First-principles data

IrCo$_{5}$ (C2/m, No. 12) was studied in LDA (remark: doubtful), where its average volume per atom equals 11 Å³/atom. Within PBEsol, MgRuCuZn (Pmmm, No. 47) (+2.4% biaxial strain in the (001) plane) is found to have an average volume per atom of 14 Å³/atom. VMo2O8 (P-3m1) was studied in r2SCAN, where its magnetization M equals 0.1 μB per atom. BaSbO3 (C2/m) was studied in PBEsol, where its E$_{f}$ equals -2.2 eV per atom. Within PET-OMat-S (machine-learned potential), AlFeNi$_{2}$C (P4/mmm, No. 123) is found to have a Hill shear modulus of 92.95 GPa, a Hill Young's modulus E$_{H}$ of 242.7 GPa, an elastic modulus C$_{11}$ of 388.0 GPa, an elastic modulus C$_{12}$ of 126.0 GPa, an elastic modulus C$_{13}$ of 106.0 GPa and an elastic modulus C$_{33}$ of 417.5 GPa. Within TM, BeAs$_{2}$ (C2/c, No. 15) (at 8 GPa) (remark: doubtful) is found to have an average electron effective mass of 0.37 m0. Within r2SCAN, Ti$_{3}$NbCN$_{3}$ (Amm2, No. 38) is found to have a Debye temperature (elastic) of 868.9 K. Within r2SCAN, Ti$_{2}$SiMoC$_{4}$ (P3m1, No. 156) is found to have an average volume per atom of 12 Å³/atom. NaHSe (P2$_{1}$/m, No. 11) (+0.75% shear strain between [001] and [010]) was studied in optB86b-vdW, where its average electron effective mass equals 0.27 m0. Co$_{3}$CuMg$_{2}$ (P3m1, No. 156) (at 4.5 GPa) was studied in PBEsol, where its density of states N(E) averaged over approximately E$_{F}$ ± 0.2 eV equals 0.874 states/eV per atom, its spin polarization near the Fermi level equals -57.97 % and its maximum local spin moment equals 1.532 Bohr magnetons. Cd$_{2}$Pb$_{3}$S$_{3}$Se$_{2}$ (R$\bar{3}$m, No. 166) was studied in MACE-MPA-0 (machine-learned potential), where its average volume per atom equals 26 Å³/atom. WOBr$_{4}$ (I4, No. 79) (-0.75% biaxial strain in the (001) plane) was studied in LDA (remark: doubtful), where its hole effective mass m$_{h}$* harmonically averaged over directions equals 0.405 m0, its strain energy equals 0.457 meV/atom and its ⟨σ$_{∥}$⟩ (tension positive) equals -0.363 GPa. Within HSE06, LiGaCl$_{3}$Br (P1, No. 1) is found to have a theoretical band gap E$_{g}$ of 5.7 eV. Within DD-PBE0, LaSiNbO$_{6}$ (P$\bar{3}$1c, No. 163) is found to have a theoretical band gap E$_{g}$ of 5.5 eV. Experimentally, unstrained ZnSnAs2 (chalcopyrite, I-42d) has a band gap of 0.73 eV (at Γ). chalcopyrite ZnSnAs2 (I-42d) (+0.75% biaxial strain in the (001) plane) was studied in HSE06, where its theoretical band gap E$_{g}$ equals 0.6 eV. Ag2ZnSiS4 (I-4) (-4.5% biaxial strain in the (001) plane) was studied in PBEsol (remark: doubtful), where its hole effective mass m$_{h}$* harmonically averaged over directions equals 1.124 m0. KBe$_{2}$F$_{5}$ (C2, No. 5) (+1% uniaxial strain along [001]) was studied in PBEsol, where its average volume per atom equals 13 Å³/atom. NiPtAg$_{4}$Cu$_{10}$ (Pm, No. 6) (+1.5% uniaxial strain along [001]) was studied in r2SCAN, where its longest Ag bond length in the first coordination shell equals 2.911 angstrom and its average strain perpendicular to the loading direction equals -0.399 %. Within RPA@r2SCAN, BaBe$_{2}$MgB$_{2}$O$_{6}$F$_{2}$ (P$\bar{3}$, No. 147) is found to have an E$_{f}$ of -3.2 eV per atom. Within EAM (force field), TaPd2Ni (I4/mmm) (remark: doubtful: it relaxed to a cell whose proportions differ from the given one's by over 8%) is found to have an average volume per atom of 15 Å³/atom. Ga$_{2}$F$_{3}$ (C2/m, No. 12) was studied in PBEsol (remark: doubtful), where its hole effective mass m$_{h}$* harmonically averaged over directions equals 2.132 m0. CaOsFeO$_{6}$ (P$\bar{3}$1m, No. 162) (on the lattice of BaOsFeO6) was studied in PBEsol, where its average distance from each atom to its closest neighbor equals 1.955 angstrom and its Ca-site bond length averaged over the 6 nearest neighbours equals 2.665 angstrom. LiNbN$_{2}$ (R$\bar{3}$m, No. 166) was studied in HSE06, where its average volume per atom equals 12 Å³/atom. As measured, BaZrS3 (Pnma) has a Young's modulus of 84.2 GPa (single crystal, nanoindentation). Within r2SCAN, BaZrS$_{3}$ (I4/mcm, No. 140) is found to have a Hill shear modulus of 35.82 GPa, a Hill Young's modulus E$_{H}$ of 92.82 GPa, an elastic modulus C$_{11}$ of 116.2 GPa, an elastic modulus C$_{12}$ of 46.14 GPa and an elastic modulus C$_{13}$ of 52.30 GPa.